{"compound": "V₂CuSe₄", "space_group": "Fd3̄m, no. 227", "system": "in the CuCr₂Se₄ lattice", "method": "DFT (LDA)", "calculated band gap [eV]": 0.00}
{"compound": "GaSc₂Y₃N₆", "space_group": "P3m1, no. 156", "method": "DFT-PBEsol", "remark": "doubtful: the gap is so narrow that the bands may be inverted", "hole mass (harmonic mean over directions) [m_e]": 0.542}
{"compound": "Cu₂Co", "space_group": "I4/mmm, no. 139", "system": "+2% biaxial strain in (110), no Poisson relaxation", "method": "vdW-DF-cx", "calculated band gap [eV]": 0.00}
{"compound": "Au₂EuKAs₂", "space_group": "P3̄m1, no. 164", "method": "DFT-PBE", "calculated band gap [eV]": 0.00}
{"compound": "In2ScAlN4", "space_group": "Pm", "method": "DFT (LDA)", "hole mass (harmonic mean over directions) [m_e]": 0.479}
{"compound": "ordered CdS₀.₂Se₀.₈", "space_group": "R3m, no. 160", "system": "+3% biaxial strain in (001), no Poisson relaxation", "method": "DFT-HSE06", "calculated smallest direct gap [eV]": 1.461}
{"compound": "L10 CoPt", "space_group": "P4/mmm", "system": "at 1.5 GPa", "method": "PET-OMat-S (machine-learned potential)", "volume [Å³ per atom]": 13.3, "measured": "CoPt (P4/mmm) at ambient pressure: volume = 13.34 Å³/atom (diffraction)"}
{"compound": "hexagonal lithium peroxide", "system": "uniaxial strain ∥ [112̄0]: -0.5%", "method": "DFT-PBEsol", "remark": "without LO-TO splitting", "highest zone-center phonon [cm⁻¹]": 829, "measured": "unstrained LiO (P63/mmc): highest zone-centre phonon = 790 cm⁻¹ (powder, Raman)"}